Calculated properties

Crystal  Space group  Case  Functional  Remark  Result  expt.
NbTiGe2Si2  C2  -  LDA  -  electronic density of states near the Fermi level (within about 0.2 eV) 0.306 states/eV per atom  -
D022 Al3Ti  I4/mmm  -  GGA-PBEsol  -  bulk modulus B 112 GPa  bulk modulus = 105.6 GPa (tI8, polycrystal, average of single-crystal constants)
Zn3CdBe4Te8  P3m1  -  PBEsol0  -  theoretical bandgap energy 2.72 eV  -
W4NbC5  Amm2  -  GGA-PBEsol  -  frequency of the lowest Γ-point optical mode (negative values denote imaginary frequencies) 156.0 cm^-1; e-ph coupling constant 0.265; mean free path l_e of conduction electrons at 300 K 11.19 nm  -
CaGeF4  Amm2  -  HSE  -  theoretical bandgap energy 5.18 eV  -
alpha-AlAgO2  -  -  r²SCAN+D4  -  mean atomic volume 10.9 Å³ per atom  AlAgO2 (P63/mmc): volume = 11.09 Å³/atom (diffraction)
In2ZnSe4  P-42m  -  mBJ  -  hole effective mass (harmonic mean over directions) 0.469 mₑ  -
InZn3LuO6  R3m  -  GGA-PBEsol  -  θ_D^el 366.7 K  -
Cs2Hg3Zr2S8  P-1  -  GGA-PBEsol  -  m_e* 0.41 mₑ  -
BiLi3S4  I-42m  -  PBEsol+D3  doubtful: it includes the strain energy of another functional's geometry  ΔE_f -0.80 eV atom⁻¹  -
Cd2Ir  Fm-3m  cell parameters taken from IrIn2  r²SCAN  -  electronic density of states near the Fermi level (within about 0.2 eV) 0.424 states/eV per atom; avg. Fermi velocity v_F 6.183 10⁵ m/s  -
Ag2CuNi  C2/m  -  HSE  doubtful: the cell isn't fully relaxed  theoretical bandgap energy 0.00 eV  -